Calculated properties

At the PBE level, Co3Mo2Si Laves phase shows a volume of 12.1 Å³ per atom.
At the PBEsol level, Cu3GaN in #221 shows a density of 7.587 g/cm³, a mean distance to the nearest neighbour of 2.120 Å, a lattice constant a of 3.916 Å and a mean distance from the Cu site to its 2 nearest neighbours of 1.958 Å.
According to LDA, NbWSe3Te in P3m1 (+2% uniaxial strain along [1-100], other dimensions held) has a density of states within about 0.2 eV of the Fermi level of 0.521 states/eV per atom.
According to PBEsol, GeIr3RuSi3 in #146 has an energy of formation of -0.51 eV per atom.
According to PBEsol, Mo4Re in #12 ((001) biaxial strain, ε_∥ = +1%, ε_⊥ = 0) has a mean distance to the nearest neighbour of 2.701 Å, a shortest distance from Mo to its first shell of neighbours of 2.691 Å and a longest distance from Mo to its first shell of neighbours of 2.750 Å.
At the r2SCAN level, F7K2Mn2Rb in #139 (biaxial ε_∥ = +1%, (001) plane) (remark: not the ground state) shows a largest spin moment on one atom of 4.190 μB, an energy relative to the unstrained cell of 1.001 meV/atom and a mean in-plane stress, positive in tension of 1.006 GPa.
At the rigid-ion Morse (force field) level, alpha-LiAlO2 in R-3m (at 3 GPa) shows a volume of 7.8 Å³ per atom. In experiments on LiAlO2 (P41212) at ambient pressure, the volume is 10.43 Å³/atom (345 K, diffraction).
At the PBEsol level, In2LiPt in #225 (remark: without LO-TO splitting) shows a top optical phonon of 314 cm⁻¹.
At the PBEsol+D4 level, 2H-CuGaO2 (remark: without LO-TO splitting) shows a top optical phonon of 763 cm⁻¹. As measured, CuGaO2 (rhombohedral delafossite, R-3m) has a highest zone-centre phonon of 729 cm⁻¹ (Raman spectroscopy).
According to PBE, GeMg2O6Sn in #146 has an elastic constant C33 of 285.7 GPa, an elastic constant C44 of 93.61 GPa, a Poisson's ratio (Hill average) of 0.261, a longitudinal speed of sound in a polycrystal of 7.494 km/s, a transverse speed of sound in a polycrystal of 4.264 km/s and an elastic Debye temperature of 640.6 K.
According to LDA, InGaN2 in P3m1 (-1.5% biaxial strain in the (0001) plane) (remark: without LO-TO splitting) has a top optical phonon of 683 cm⁻¹.
At the PBEsol level, AlInS3 in #161 (biaxial ε_∥ = +2%, (0001) plane) shows a volume of 19.7 Å³ per atom.